Calculated properties

When V4CoNi3Si4 [No. 25] is calculated with HSE06 hybrid DFT, the N(E) within ~0.4 eV of EF is 0.305 states/eV per atom.

We ran DFT (PBEsol) on TaIrCoZn [No. 216] and found that its θD from elastic constants is 298.2 K.

When LaPdPtGe2 [I-4m2] is calculated with DFT (PBEsol), the formation energy per atom is -0.90 eV atom⁻¹.

When C10H24P2O4 [No. 12] (+1% uniaxial deformation along [001]) is calculated with r²SCAN+D3(BJ), the strain-induced change in total energy is 0.124 meV per atom and the applied uniaxial stress (σ > 0 for tension) is -0.103 GPa.

When TaCoIr [No. 194] is calculated with DFT (PBEsol), the formation energy per atom is -0.48 eV atom⁻¹.

When Sc2FeVO6 [No. 146] is calculated with DFT (PBEsol) (remark: doubtful), the N(E) within ~0.2 eV of EF is 0.388 states/eV per atom, the degree of spin polarisation around EF is -100 % and the maximum local spin moment is 3.454 μB.

When Sc2Ir2Al [Immm] is calculated with DFT (PBEsol) (remark: without LO-TO splitting), the highest Γ-point phonon frequency is 398 cm⁻¹.

When Gd6CoTe2 [No. 189] (-2% uniaxial deformation along [0001]) is calculated with HSE06 hybrid DFT (remark: doubtful), the total magnetic moment per atom is 5.15 μ_B/atom.

We ran BEEF-vdW on Zn3CuO [No. 221] (constrained to the Ni3CuO lattice) and found that its B0 is 254 GPa.

When CaSnC2O6 [No. 148] (under biaxial strain of +1.5% in the (0001) plane) is calculated with SevenNet-l3i5 (machine-learned potential), the strain-induced change in total energy is 1.827 meV per atom and the average in-plane normal stress (+ tensile, − compressive) is 1.437 GPa.

We ran HSEsol on SbAs5S3Se6 [Cm] (-1.5% uniaxial strain along [100]) and found that its calculated minimum direct band gap is 0.802 eV.

When CaMnAu2 [Fm-3m] is calculated with DFT (PBEsol), the volume is 19.1 Å³/atom.

We ran r2SCAN meta-GGA on kesterite Cu2ZnSnS4 (under 4 GPa pressure) and found that its volume is 18.9 Å³/atom. Measurements on Cu2ZnSnS4 (I-4) at ambient pressure find a volume of 20.02 Å³/atom (293 K, diffraction).

We ran r2SCAN meta-GGA on CoNiW2P4 [P-3m1] and found that its volume is 13.2 Å³/atom.

When TiS [No. 187] (under biaxial strain of +2.4% in the (11-20) plane) is calculated with GFN1-xTB (tight binding), the N(E) within ~0.2 eV of EF is 2.357 states/eV per atom, the Fermi-surface average of vF is 0.581 10⁵ m/s and the average in-plane normal stress (+ tensile, − compressive) is 4.124 GPa.

We ran HSE06 hybrid DFT on ZnCdBi8 [P-1] (remark: doubtful: it includes the strain energy of another functional's geometry) and found that its formation energy per atom is 0.12 eV atom⁻¹.

We ran r2SCAN meta-GGA on NiSi2P3 [No. 8] and found that its N(E) within ~0.4 eV of EF is 0.288 states/eV per atom.

When Fe7Sn7F34 [C2/m] is calculated with DFT-LDA (remark: not the ground state; doubtful: it includes the strain energy of another functional's geometry), the formation energy per atom is -2.27 eV atom⁻¹.

When SrAgSn [No. 189] is calculated with r2SCAN meta-GGA, the formation energy per atom is -0.46 eV atom⁻¹.

We ran r²SCAN+D3(BJ) on HfSnPtTe6 [No. 156] (under 1.5 GPa pressure) and found that its calculated electronic band gap is 0.00 eV.

We ran HSE06 hybrid DFT on PbCd2SeTe2 [P3m1] (at 0.5 GPa) (remark: doubtful) and found that its CBM effective mass is 0.70 m_e.

When C2H6Zn [No. 14] (under 8 GPa pressure) is calculated with GW (G₀W₀@r²SCAN), the calculated electronic band gap is 5.64 eV.

When Hg5Se3Te2 [Imm2] (at 4 GPa) is calculated with SevenNet-l3i5 (machine-learned potential), the volume is 30.2 Å³/atom.

When ordered Ti2In0.5Ga0.5 [No. 12] is calculated with DFT (PBEsol), the formation energy per atom is -0.28 eV atom⁻¹.